Simulation summary

Formula & Space group & Functional & Average volume per atom [Å³ per atom] & expt. \\
\hline
Zr3N2O3 & Cmc21 & PET-OMAD-S+D3(BJ) (machine-learned potential) & 13.9 & - \\
tetragonal SrSnO3 & I4/mcm & r²SCAN & 13.3 & SrSnO3 (Pnma): volume 13.07 Å³/atom (diffraction) \\